{"formula": "delafossite CuAlO2", "sg": "R-3m", "case": "-1% uniaxial strain along [0001]", "xc": "HSE06", "remark": "doubtful", "reciprocal of the direction-averaged inverse hole effective mass [m_0]": 2.874, "expt.": "unstrained CuAlO2 (delafossite 3R, R-3m): hole mass = 0.6 m_e (single crystal, in the basal plane, 300 K, ARPES)"}
{"formula": "AgSc4AlSe8", "sg": "P-42m", "xc": "LDA", "reciprocal of the direction-averaged inverse hole effective mass [m_0]": 1.158}
{"formula": "Cu2InBTe4", "sg": "I-4, no. 82", "xc": "r²SCAN", "reciprocal of the direction-averaged inverse hole effective mass [m_0]": 0.204}
{"formula": "RbAlSe2O8", "sg": "P-3m1, no. 164", "case": "16 GPa", "xc": "optB88-vdW", "remark": "doubtful", "reciprocal of the direction-averaged inverse hole effective mass [m_0]": 2.229}
{"formula": "NaLiInSbS4", "sg": "P2/m", "xc": "PBEsol", "reciprocal of the direction-averaged inverse hole effective mass [m_0]": 0.562}
{"formula": "ordered BaSe0.8Te0.2", "sg": "I4/m, no. 87", "xc": "LDA", "reciprocal of the direction-averaged inverse hole effective mass [m_0]": 0.407}
{"formula": "Ag2SiSe3", "sg": "Cmc2_1, no. 36", "xc": "WC", "reciprocal of the direction-averaged inverse hole effective mass [m_0]": 0.674}
{"formula": "La7O5F11", "sg": "C2", "xc": "PBEsol", "remark": "doubtful", "reciprocal of the direction-averaged inverse hole effective mass [m_0]": 4.963}
{"formula": "La4Ti3O12", "sg": "R-3, no. 148", "case": "biaxially strained by +0.8% in the (0001) plane", "xc": "r²SCAN", "reciprocal of the direction-averaged inverse hole effective mass [m_0]": 1.287, "strain-induced change in total energy [meV/atom]": 1.528, "avg. in-plane stress (+ = tension) [GPa]": 2.758}
{"formula": "YSCl", "sg": "Pmmn, no. 59", "xc": "HSE06+D3", "remark": "doubtful", "reciprocal of the direction-averaged inverse hole effective mass [m_0]": 0.483}
{"formula": "Sb2SeS2", "case": "freestanding sheet", "xc": "LAK", "reciprocal of the direction-averaged inverse hole effective mass [m_0]": 0.892}
{"formula": "AlBNP", "sg": "C2/m", "case": "on the lattice of GaBNP", "xc": "r2SCAN+rVV10", "reciprocal of the direction-averaged inverse hole effective mass [m_0]": 0.557}